Computed values

Formula; Space group; System; Method; Remark; Result; measured
In₂PSb; P3m1; (112̄0) slab, 4.4 Å thin film; PW91; doubtful: it includes the strain energy of another functional's geometry; surface energy 0.31 J/m²; -
PtCu2; C2/m; (100) surface, 11.9 Å film; PBE; -; "mean distance to the nearest neighbour 2.576 Å; distance between the film's outermost nuclei 10.44 Å; shortest distance between two atoms 2.541 Å"; -
ScGa3C3; P-6m2; (11-20) surface, 3.4 Å film; PBEsol; -; work function 3.92 eV; -
CuMg; Pm3̄m; gold replacing magnesium (AuMg), on 1 of 16 sublattice sites; r²SCAN; -; "lattice constant a 3.108 Å; mean distance from the doped site to its 8 nearest neighbours 2.685 Å; change in volume per atom -0.811 %"; -
Ni₂GeSi; P2₁/m; -; PBEsol; -; "lattice constant a 5.229 Å; lattice constant b 3.371 Å; lattice constant c 5.664 Å; density 7.256 g/cm³; mean distance to the nearest neighbour 2.292 Å; β of the conventional cell 90.10 °"; -
Pb₂SSe; P4/mmm; (110) slab, 9.0 Å thin film; PBEsol; -; ionization potential 4.36 eV; -
FeSe; P4/nmm; -; LDA; doubtful; volume 17.1 Å³ per atom; volume = 19.68 Å³/atom (293 K, diffraction)
Si₂AsP; Cm; nanosheet, layer number N = 1; PBE+D3(BJ); -; mean electron effective mass 0.26 electron masses; -
Cd4ZnTe5; Imm2; -; HSE06@PBE; -; calculated smallest direct gap 1.325 eV; Cd0.8Zn0.2Te (alloy, F-43m): optical gap = 1.57 eV (300 K, transmission cut-on energy, optical transmission)
fluorite CdF₂; -; (110) slab, 5.6 Å thin film; PBE; -; electron affinity 4.21 eV; CdF2 (fluorite, Fm-3m): electron affinity = 4 eV (single crystal, photoemission yield)
FeCo2; P-3m1; -; PBE; -; "density of states within about 0.2 eV of the Fermi level 0.978 states/eV per atom; mean Fermi velocity 3.111 10⁵ m/s; spin polarisation near the Fermi level -63.83 %; largest spin moment on one atom 2.501 μB"; -
SnPS₃; R3̄; gallium replacing tin (GaSn), on 1 of 6 sublattice sites; r²SCAN; -; "net spin moment of the cell 1 μB; largest spin moment on one atom 0.303 μB"; -